First-principles data

| Crystal | Symmetry | Case | Theory | Result | observed |
|---|---|---|---|---|---|
| 4H hexagonal silver | - | - | r²SCAN | theoretical density 10.33 g/cc; average nearest-neighbour interatomic distance 2.905 Å; unit-cell parameter a 2.907 Å; c-axis length 9.483 Å; shortest Ag–X distance (X any atom) 2.905 Å | a = 2.886, c = 10 Å (diffraction); Ag (cubic close-packed, Fm-3m): density 10.5 g/cm³ |
| Si₂CGe | R3m, No. 160 | (0001) biaxial strain, ε = +1% | LDA | mean atomic volume 15 A^3/atom | - |
| ordered In₀.₈Al₀.₂P | Cm, No. 8 | under uniaxial strain of -1.5% in the [010] direction | GGA-PBEsol | first-shell P bond distance (max.) 2.554 Å; mean strain normal to the load axis 0.419 % | - |
| ordered Al₀.₇₅Ga₀.₂₅Te | I422, No. 97 | 1.5 GPa | TPSS | calculated band gap 0.0 eV | - |
| ordered Zr₀.₅Ti₀.₅O₂ | P4̄m2, No. 115 | - | GGA-PBE | ΔEf -3.1 eV/atom | ZrTiO4 (Pbcn): formation enthalpy -2024.1 kJ/mol, or -3.4964 eV/atom (298 K) |
| ordered ZnS₀.₅Te₀.₅ | P3m1, No. 156 | shear strain of +3.38% between the [11̄00] and [112̄0] directions | RPBE+D3 | CBM effective mass 0.12 m0 | - |
| Mg₂CdCaSe₄ | Cm, No. 8 | - | r²SCAN | ⟨dNN⟩ (Se site, 4-fold coordination) 2.666 Å | - |
| InAu2Sb | P-6m2 | on the lattice of InCu2Sb | GGA-PBE | electronic density of states near the Fermi level (within about 0.2 eV) 0.279 states/eV per atom; mean carrier speed at the Fermi energy 9.894 10⁵ m/s; direction-averaged Drude plasma frequency 6.484 eV; intraband plasma energy for polarisation parallel to the basal plane 6.879 eV; c-axis unscreened plasma energy 5.614 eV; bulk resistivity × MFP, directional mean 13.38 10⁻¹⁶ Ω m² | - |
| KNaPdF₄ | Fmm2, No. 42 | in the KNaNiF₄ lattice | r²SCAN | calculated band gap 0.0 eV | - |
| Ga2PAs | Pmn21 | -1% biaxial strain in the (001) plane | r²SCAN | calculated band gap 1.6 eV | unstrained Ga2PAs (alloy, F-43m): band gap 2.0 eV (300 K) |
| Ag₂PdO₂ | Immm, No. 71 | 2 GPa | r²SCAN | minimum optical phonon frequency ω_min at the Γ point (imaginary modes negative) 35.90 1/cm | - |
| PtH₄ | I4₁md, No. 109 | (001) biaxial strain, ε = +2% | GGA-PBEsol | calculated band gap 2.3 eV | - |